Computed values

Within PBEsol, a neutral Si vacancy (site 3 of 4) in GeSi2C3 (Cm) (36-atom cell, from the pure elements) is found to have an E$_{form}$ of 1.7 eV.
trigonal NPPbZn (P3m1, no. 156) was studied in PBEsol, where its computed electronic band gap equals 0.0 eV.
A neutral In vacancy in In2AsP (P-4m2) (32-atom cell, from the pure elements) was studied in r²SCAN (remark: doubtful: it includes the strain energy of another functional's geometry), where its E$_{form}$ equals 4.3 eV.
The (010) surface of In2GaAl2As5 (Cm) (6.2 Å film) was studied in PBEsol, where its mean NN distance equals 2.482 Å, its film thickness measured between the outermost atomic centers equals 4.795 Å and its minimum interatomic distance equals 2.423 Å.
Within r²SCAN, hexagonal MoN$_2$Nb (P$\bar{6}$m2, no. 187) (remark: without LO-TO splitting) is found to have a top zone-centre optical mode of 596 cm^-1.
TaNb5N10 (Cm) was studied in PBE, where its computed electronic band gap equals 0.8 eV.
monoclinic Ni$_3$PtSi$_4$ (Pm, no. 6) was studied in r2SCAN+SOC, where its N(E) within ~0.4 eV of E$_F$ equals 0.278 states/eV per atom.
Within PBE+D3(BJ), Br at the Se position in trigonal HfSSe (P3m1, no. 156) (1 in 9) is found to have an energy of substitution of -0.3 eV.
Within PET-OMat-S (machine-learned potential), a 2D form of Ge$_2$S$_4$SeSn$_2$Te$_3$ is found to have a heat of formation of -0.1 eV/atom.
trigonal LiNaS$_2$ (P3m1, no. 156) was studied in revPBE, where its heat of formation equals -0.9 eV/atom.
a (0001)-oriented corundum-type O$_3$V$_2$ surface (R$\bar{3}$c, no. 167) (9.6 Å film) was studied in RPBE, where its computed electronic band gap equals 0.0 eV. Experimentally, bulk O3V2 (monoclinic, antiferromagnetic insulator, C2/c) has a band gap of 0.75 eV (single crystal, optical conductivity).
Within PBE, SrYTiB2O7 (R3) (remark: doubtful: it includes the strain energy of another functional's geometry) is found to have an E$_{mix}$ (ref. SrTi$_2$B$_2$O$_7$ and SrY$_2$B$_2$O$_7$, both R32) of 9.217 meV atom⁻¹.
Within PBEsol, a neutral S-on-C antisite defect in rhombohedral CGa$_2$S (R3m, no. 160) (28-atom cell, from the pure elements) is found to have an E$_{form}$ of -0.7 eV.
Within LDA, orthorhombic Ce$_2$GeSi (Pmn2$_1$, no. 31) is found to have a unit-cell parameter a of 3.863 Å, a b lattice parameter of 8.155 Å, a unit-cell parameter c of 5.682 Å, a ρ of 7.068 g/cm3, a mean NN distance of 2.751 Å and a minimum interatomic distance of 2.525 Å.
Within PBEsol, Si2GeSn (Cm) is found to have a volume of 24 Å³ per atom.
In substituting for Al in Ti5Al2C3 (R-3m) (25% In) was studied in LDA, where its N(E) within ~0.4 eV of E$_F$ equals 0.344 states/eV per atom.
Within PBE0@PBE, a (11$\bar{2}$0)-oriented trigonal CdMgS$_2$ surface (P3m1, no. 156) (6.1 Å film) is found to have a CBM depth below vacuum of 3.0 eV.
Within PBEsol, a (010)-oriented FeB-type NiY surface (Pnma, no. 62) (4.1 Å film) is found to have a mean NN distance of 2.458 Å, a film thickness measured between the outermost atomic centers of 2.088 Å and a minimum interatomic distance of 2.293 Å.
Within PBEsol, a (010)-oriented orthorhombic GeO$_4$Sn surface (Cmmm, no. 65) (9.8 Å film) is found to have a CBM depth below vacuum of 6.3 eV.
Within r2SCAN+rVV10, orthorhombic FeLi$_2$MnO$_4$ (Pmm2, no. 25) (remark: doubtful: it includes the strain energy of another functional's geometry) is found to have a heat of formation of -1.9 eV/atom.
A sheet of alpha-PbO (P4/nmm) (2 layers) was studied in HSE06@PBE, where its CBM depth below vacuum equals 2.2 eV.
Within PBEsol, a (10$\bar{1}$0)-oriented rhombohedral COTi$_2$ surface (R$\bar{3}$m, no. 166) (5.2 Å film) is found to have a WF of 4.1 eV.
tetragonal As$_2$CaPd$_2$ (I4/mmm, no. 139) was studied in PBE, where its volume equals 19 Å³ per atom.
Within PBE, the (110) surface of MgZnSe2 (P4/mmm) (13.6 Å film) is found to have a mean NN distance of 2.641 Å, a film thickness measured between the outermost atomic centers of 11.22 Å and a minimum interatomic distance of 2.523 Å.